FeMn3 (Pmmm, No. 47)
functional: r²SCAN
ΔEf: 0.04 eV atom⁻¹

Fe6WTa6 (R-3m, No. 166)
functional: r²SCAN
ΔEf: -0.10 eV atom⁻¹

CsAsSe2 (C2/c, No. 15)
functional: r²SCAN
ΔEf: -0.76 eV atom⁻¹

MgBe10C4N2 (R-3m)
functional: r²SCAN
ΔEf: -0.55 eV atom⁻¹

NiMgAs (Pnma, No. 62)
functional: r2SCAN+rVV10
ΔEf: -0.50 eV atom⁻¹

KLiO (C2/m)
functional: HSE
ΔEf: -1.41 eV atom⁻¹

Nb18N19 (C2, No. 5)
functional: r²SCAN
ΔEf: -1.27 eV atom⁻¹

Mo8TiAl7O24 (Pm, No. 6)
functional: r2SCAN+U
ΔEf: -2.55 eV atom⁻¹

1T-ZrTe2 (P-3m1, No. 164)
functional: r2SCAN+rVV10
ΔEf: -1.06 eV atom⁻¹
experimental value: formation enthalpy -294.1 kJ/mol (powder, 298.15 K, fluorine combustion calorimetry)

CuCaLiSi (Pmmn, No. 59)
functional: r²SCAN
ΔEf: -0.33 eV atom⁻¹

Li9Na2CsSi12O30 (P-1, No. 2)
functional: r2SCAN+rVV10
ΔEf: -2.80 eV atom⁻¹

Ta11AuLu4O36 (P-1, No. 2)
functional: r²SCAN
ΔEf: -3.04 eV atom⁻¹

Ti31CuN32 (Pm-3m, No. 221), spin-unpolarized
functional: r²SCAN
ΔEf: -1.87 eV atom⁻¹

PuBaO3 (Pnma, No. 62)
functional: r2SCAN+rVV10
ΔEf: -3.39 eV atom⁻¹
experimental value: formation enthalpy -1661 kJ/mol (a second-law value, by Knudsen-cell mass spectrometry)

Hg3Cd4O6(OH)Cl (P2/m)
functional: r2SCAN+rVV10
ΔEf: -0.99 eV atom⁻¹

AgCdBeBS4 (I-4)
functional: r2SCAN+rVV10
ΔEf: -0.67 eV atom⁻¹